Crystal; Symmetry; Theory; Remark; ΔHf [eV/atom]; observed
YInN₂; R3̄m, #166; SCAN; doubtful: it includes the strain energy of another functional's geometry; -0.95; -
α-sodium disulfide; -; PBE; -; -0.83; formation enthalpy = -48.1 kcal/mol (298 K)
BiCu3S3; R-3; PBE; doubtful: it includes the strain energy of another functional's geometry; -0.17; BiCu3S3 (P212121): formation enthalpy = -210 kJ/mol (at 298 K, by electromotive force measurements)
HfNiGe; F4̄3m, #216; PBE; -; -0.74; -
In₃Al₃N₂Sb₄; P3m1, #156; MACE-MPA-0 (machine-learned potential); -; 0.09; -
Sc2AlN3; I4/mmm; PET-MAD-S 1.6 (machine-learned potential); -; -1.87; -
CaCdB4H16; Cmm2; PET-OMat-S (machine-learned potential); -; -0.19; -
K₂AgSb; Cmcm, #63; PBE; -; -0.42; -
GeAs₂S₂Te₂; Cm, #8; PBEsol; -; -0.02; -
TaMoCN; Cm; PBEsol; -; -0.73; -
Ga3P2As; I-4m2; PBE; -; -0.39; -
AuCuFe₂Bi₂; P4̄m2, #115; MACE-MPA-0 (machine-learned potential); doubtful: it relaxed to a cell whose proportions differ from the given one's by over 8%; 0.30; -
GeSiCSn; Pmm2, #25; PBE; doubtful: it includes the strain energy of another functional's geometry; 0.44; -
TiTaSi2; Pmm2; MACE-MPA-0 (machine-learned potential); -; -0.37; -
SnGe₂SiO₈; Pmmm, #47; LDA; doubtful: it includes the strain energy of another functional's geometry; -2.27; -
CoSi (cobalt monosilicide); P4/mmm, #123; SCAN; doubtful: it includes the strain energy of another functional's geometry; -0.38; CoSi (FeSi type, P213): formation enthalpy = -24 kcal/mol
MoIr₉; P6̄m2, #187; PET-OMat-S (machine-learned potential); -; -0.01; -
Tb2Gd2Ni3; P-3; PBE+U; -; -0.29; -
HfSnO₄; P2₁2₁2, #18; PBE; doubtful: it includes the strain energy of another functional's geometry; -2.51; -
MgZnSSe; R3m, #160; LDA; doubtful: it includes the strain energy of another functional's geometry; -1.05; -
EuTiSi₂O₇; Cmcm, #63; PBE+U; -; -3.38; -
NbVCN; Pmm2; PBE; -; -0.63; -
KTeSeO6; Imma; SevenNet-l3i5 (machine-learned potential); -; -0.92; -
SnGeSe₂; Pmc2₁, #26; LDA; -; -0.28; -
YPd₃Ge; P4mm, #99; r2SCAN; -; -0.79; -
HfNbSi4; F222; PBEsol; doubtful: it includes the strain energy of another functional's geometry; -0.62; -
Cd2Zn6S7Se; Cm; PBEsol; -; -0.72; -
Sc₃AlIn₂N₆; P31m, #157; SevenNet-l3i5 (machine-learned potential); -; -1.04; -
GaAlPSb; Pmm2, #25; PBE; -; -0.30; -
Li₂AgF₆; P4̄2₁m, #113; SevenNet-0 (machine-learned potential); -; -1.66; -
Pb2InTaO6; P4/mmm; PBEsol; doubtful: it includes the strain energy of another functional's geometry; -1.82; -
Be₄ReGa; F4̄3m, #216; AM05; -; -0.06; -